Computed values

ordered InSe₀.₅S₀.₅ [R3m], selenium-site tellurium, 1 in 7
functional: HSE06@PBE
calculated widest gap in the density of states around EF: 1.070 eV
calculated electronic gap between occupied and empty levels: 1.070 eV

ordered BaZr₀.₅Ti₀.₅O₃ [Fm3̄m], neutral titanium-site vacancy, 40-atom cell
functional: mBJ
remark: doubtful: the moment doesn't fit the electron count, so bands are partly filled on this k-mesh
net spin magnetic moment per cell: 3.332 μ_B
largest atomic spin magnetic moment: 0.508 μ_B

H2MgO2, sheet
functional: DFT-r2SCAN
mean in-plane stiffness (2D Young's modulus): 73.93 N/m

ordered Mg₀.₇₅Zn₀.₂₅O [Cmmm], neutral zinc-site vacancy, 32-atom cell
functional: DFT-r2SCAN
net spin magnetic moment per cell: 2 μ_B
largest atomic spin magnetic moment: 0.206 μ_B

Bi₃Co₄Zr₄Sb [P4̄3m]
functional: DFT-PBE
atomic volume: 19.8 Å³/atom

YSc3InN5 [Imm2]
functional: PET-OMAD-S (machine-learned potential)
enthalpy of formation: -1.56 eV/atom

trirutile Ta₂MgO₆
functional: HSE06@PBE
calculated bandgap energy: 4.71 eV
expt.: optical gap = 4.28 eV (at an unstated temperature, from the absorption edge in transmission, on a single crystal)

Mo₂WS₃Se₃ [Cm], free-standing 2D crystal, 1 layer
functional: PBE+D3(BJ)
enthalpy of formation: -0.73 eV/atom